[SevenNet-0 (machine-learned potential)] Pd2AlCu (Pmmm), 3 + 3 superlattice: B0 = 161 GPa
[PET-OMAD-S (machine-learned potential)] SrO (P6_3/mmc): mean atomic volume = 16.5 Å³ per atom [observed: SrO (Fm-3m): volume 17.18 Å³/atom (diffraction)]
[PET-OMat-S (machine-learned potential)] CaMgGeSiN4 (I-4), 1 + 1 superlattice: formation energy per atom = -0.91 eV/atom
[PET-OMat-S+D3(BJ) (machine-learned potential)] CaMgSbI, two-dimensional (2D) nanosheet: formation energy per atom = -1.13 eV/atom
[PET-OMAD-S (machine-learned potential)] HfZrTi2Ge2 (P4mm), 1 + 1 superlattice: mean atomic volume = 17.5 Å³ per atom
[r²SCAN] Ca2LiCdGa6 (P-4m2), 2 + 2 superlattice: density of states N(E) averaged over approximately EF ± 0.4 eV = 0.272 states/eV per atom
[PBEsol+D3(BJ)] Cu2C2N2SeS (Pc), 2 + 2 superlattice: hole effective mass (harmonic mean over directions) = 0.656 m_0
[PBEsol] ZrSn (Cmcm): density of states N(E) averaged over approximately EF ± 0.4 eV = 0.490 states/eV per atom